C66: calculated and measured

hcp Hf. Calculations give 60 GPa with r2SCAN, 57 GPa with LDA and 57.5 GPa with PBEsol. Experiment gives 52 GPa (hcp, single crystal, 298 K, contains 4.1 mass% Zr).

Ca(OH)2 (P-3m1). Calculations give 36.1 GPa with PBEsol, 33.7 GPa with PBE and 35.8 GPa with PBE0. Experiment gives 35 GPa (single crystal, Brillouin scattering) and 36.3 GPa (single crystal, Brillouin scattering).

rutile-type ZnF2. Calculations give 81.2 GPa with HSE06, 92 GPa with LDA and 81.3 GPa with PBEsol. Measurements give 80.7 GPa.

hcp Y (P63/mmc). Calculations give 25.2 GPa with LDA, 26.3 GPa with PBEsol and 27 GPa with r2SCAN. Measurements give 24.7 GPa (hexagonal, single crystal, 298 K).

Ti5Si3 (P63/mcm). Calculations give 99 GPa with HSE06, 95.1 GPa with PBE0 and 89.5 GPa with PBEsol. In the lab it is 89.3 GPa (single crystal, rectangular parallelepiped resonance).

tetragonal ZnP2. Calculations give 67 GPa with r2SCAN. In the lab it is 52.08 GPa (single crystal, ultrasonic velocities) and 52.1 GPa (by ultrasound, on a single crystal).

zircon-type LuPO4 (I41/amd). Calculations give 24.2 GPa with LDA, 23.1 GPa with PBEsol and 24 GPa with r2SCAN. Measurements give 21.7 GPa (Brillouin scattering).

wurtzite ZnO (P63mc). Calculations give 45.8 GPa with PBE0, 41.2 GPa with PBE and 39.9 GPa with PBEsol. In the lab it is 44.2 GPa (bulk), 44.6 GPa (wurtzite), 44.3 GPa (hexagonal, class 6mm) and 44.29 GPa (wurtzite).

hcp Mg (P63/mmc). Calculations give 18.3 GPa with LDA, 19.7 GPa with r2SCAN and 17.5 GPa with PBEsol. In the lab it is 16.8 GPa ((C11-C12)/2 from experimental constants quoted from the AIP Handbook) and 16.9 GPa (hexagonal, single crystal, 298 K).

AlB2-type TiB2. Calculations give 313 GPa with LDA, 302 GPa with PBEsol and 304 GPa with r2SCAN. Measurements give 299 GPa (single crystal, 300 K, rectangular parallelepiped resonance).

YbAgGe (P-62m). Calculations give 28.8 GPa with PBE, 31.1 GPa with vdW-DF3-opt2 and 34.9 GPa with PBEsol. Experiment gives 25 GPa (hexagonal, single crystal, 4.2 K, zero field, ultrasonic phase comparison).

CaF2 (Fm-3m). Calculations give 38.8 GPa with LDA, 32.7 GPa with PBE0 and 32.4 GPa with HSE06. Experiment gives 33.8 GPa (fluorite, single crystal).